First-principles data

NiB4 (R-3m) / r²SCAN+rVV10 / volume per atom: 7.2 A^3/atom
ordered In0.5Ga1.5O3 (Cm) / DFT-HSE06 / volume per atom: 11.4 A^3/atom
MoSeS (P-3m1) / optB86b-vdW / volume per atom: 19.2 A^3/atom
ErInTe2 (R-3m) / r²SCAN+rVV10 / volume per atom: 32.6 A^3/atom
FeMoO4 (P2/c) / r²SCAN+U / volume per atom: 11.1 A^3/atom
SbAs3Te6 (P2_1/m), without spin polarization / r²SCAN+rVV10 / volume per atom: 31.3 A^3/atom
HgZn2Te2S (Cmc21) / r²SCAN+rVV10 / volume per atom: 26.9 A^3/atom
InS (Pnnm) / DFT-r2SCAN / volume per atom: 24.8 A^3/atom [observed: volume 23.29 Å³/atom (diffraction)]